Calculated properties

Within HSE06@PBE, MgCd2HgTe4 (space group Pm) (+3.38% shear strain between [010] and [100]) is found to have a computed min. direct gap of 1.324 eV.
Within PBE0@PBE, Sr2CP2Cl2 (space group C2/m) (-3% biaxial strain in the (001) plane, other dimensions held) is found to have a computed min. direct gap of 2.983 eV.
Within HSE06@PBE, Ca2NCl (space group R-3m, rhombohedral) (uniaxially strained by -2% along [0001]) is found to have a computed min. direct gap of 3.634 eV.
CdH2O2 (space group P-3m1) was studied in HSE06@PBE, where its computed min. direct gap equals 3.737 eV.
InGaY2N4 (space group P-42m) was studied in WC, where its computed min. direct gap equals 0.442 eV.
A sheet of CaI2 was studied in HSE06@PBE, where its computed min. direct gap equals 5.795 eV.
brownmillerite Sr2In2O5 (space group Ima2) was studied in HSE06@PBE, where its computed min. direct gap equals 2.332 eV.
Within PBE0@PBE, MgTaNbO6 (space group P-42_1m, tetragonal) (-1.2% (001) biaxial strain) is found to have a computed min. direct gap of 5.160 eV.
Hf2ZrS6 (space group P-3m1, trigonal) (uniaxially strained by -0.75% along [1-100]) was studied in r2SCAN+D3(BJ), where its computed min. direct gap equals 1.816 eV.
InS (space group P-6m2, hexagonal) was studied in GW (G0W0 from PBEsol), where its computed min. direct gap equals 1.340 eV. When InS (β, orthorhombic) is measured, the smallest direct gap is 2.58 eV.
Within HSE06@PBE, AgH4InO4 (space group P2/m, monoclinic) is found to have a computed min. direct gap of 2.111 eV.
WMoO4 (space group Cm, monoclinic) was studied in PBE+D3(BJ), where its computed min. direct gap equals 1.367 eV.
Within PBE, Zn4S2SeTe (space group P3m1) is found to have a computed min. direct gap of 0.264 eV.
Within HSE06@PBE, YNbO4 (space group P2/c, monoclinic) (+0.75% (010) biaxial strain) is found to have a computed min. direct gap of 5.721 eV. As measured, unstrained YNbO4 (C2/c) has a band gap of 4.1 eV (powder, absorption edge and luminescence excitation).
Within GW (G0W0 from PBE), InGa3SeS3 (space group P3m1, trigonal) (-0.8% (0001) biaxial strain) is found to have a computed min. direct gap of 2.231 eV.
Pb6S3Se2Te (space group P4/mmm) (at 2 GPa) was studied in BLYP, where its computed min. direct gap equals 0.453 eV.